First-principles data

Formula	Space group	Case	observed	Theory	Remark	Atomic volume [Å³/atom]
tetragonal GaBAs2	P-4m2	ε_[110] = -3.6%, uniaxial	-	PET-MAD-S 1.6 (machine-learned potential)	-	17.6
rocksalt LaP	Fm-3m	under 8 GPa pressure	LaP (Fm-3m) at ambient pressure: volume = 27.34 Å³/atom (diffraction)	r2SCAN	-	25.6
bromargyrite (AgBr)	-	-	volume = 24.07 Å³/atom (diffraction)	PBE	-	24.9
tetragonal AlCu	P4/nmm	-	AlCu (C2/m): volume = 14.03 Å³/atom (diffraction)	PET-OMAD-S (machine-learned potential)	-	13.3
Heusler ZrCu2Al	-	-	-	LDA	-	14.2
orthorhombic TiPt2	Cmmm	-	-	SevenNet-0 (machine-learned potential)	-	15.7
hexagonal HfP2	P6/mmm	-	-	r2SCAN	-	15.9
fcc Au	-	-	volume = 16.96 Å³/atom (diffraction)	PBEsol	-	17.0
cubic TiNi2B	Fm-3m	-	-	SevenNet-0 (machine-learned potential)	-	10.0
tetragonal LaRu2Si2	I4/mmm	-	-	PBE	-	18.1
cubic BAs	-	under 2.5 GPa pressure	BAs (F-43m) at ambient pressure: volume = 13.63 Å³/atom (diffraction)	PBEsol	-	13.3
LiMg	P4/mmm	1 + 1 superlattice	-	PBEsol	-	19.9
zincblende CdTe	-	biaxial ε_∥ = +0.5%, (001) plane	unstrained CdTe (F-43m): volume = 34.01 Å³/atom (diffraction)	PBEsol	-	34.3
cubic FeAg3	Pm-3m	-	-	MACE-MPA-0 (machine-learned potential)	not the ground state	16.8
beta-Mg2Si	-	-	volume = 21.34 Å³/atom (diffraction)	LDA	-	20.4
hexagonal close-packed Ti	-	-	volume = 17.66 Å³/atom (diffraction)	r2SCAN	-	17.3
zincblende InP	F-43m	biaxial ε_∥ = -1.5%, (001) plane	unstrained InP (F-43m): volume = 25.03 Å³/atom (diffraction)	PBEsol	-	25.1
CuPt	P-6m2	-	-	PBEsol	-	13.5
NiAs-type VP	-	-	volume = 13.62 Å³/atom (diffraction)	LDA	-	12.7
Zr2TaSbN4	P-6m2	-	-	r2SCAN	-	13.2
2H-SiC	-	under 6 GPa pressure	SiC (P63mc) at ambient pressure: volume = 10.34 Å³/atom (diffraction)	GFN1-xTB (tight binding)	-	11.0
tetragonal Mo2RuCu	P4mm	-	-	PET-OMat-S (machine-learned potential)	-	14.4
MoP	P-6m2	-	volume = 14.35 Å³/atom (diffraction)	PBE	-	14.7
rhombohedral K4HgP2	R-3m	-	volume = 35.78 Å³/atom (diffraction)	PBE	-	36.4
tetragonal Hf2TiZrN4	I-4m2	-	-	PBEsol	-	11.1
CdZnS2	P-4m2	-	-	Stillinger-Weber (force field)	-	22.2
zincblende CuI	-	-	volume = 29.08 Å³/atom (diffraction)	PBEsol	-	26.0
hexagonal ZnCu	P63/mmc	-	ZnCu (Pm-3m): volume = 12.77 Å³/atom (diffraction)	PET-MAD-S 1.6 (machine-learned potential)	-	12.5
hexagonal NiAl3	P-6m2	-	-	PET-OMAD-S (machine-learned potential)	-	14.2
cubic ZnS	-	biaxial ε_∥ = +1%, (001) plane	unstrained ZnS (F-43m): volume = 20.51 Å³/atom (diffraction)	PBEsol+D3	-	19.2
RuO2	P42/mnm	+1% biaxial strain in the (001) plane	unstrained RuO2 (P42/mnm): volume = 10.46 Å³/atom (diffraction)	MACE-MPA-0 (machine-learned potential)	-	11.1
wurtzite AlN	P63mc	under 20 GPa pressure	AlN (P63mc) at ambient pressure: volume = 10.43 Å³/atom (diffraction)	PET-OMAD-S+D3(BJ) (machine-learned potential)	-	9.5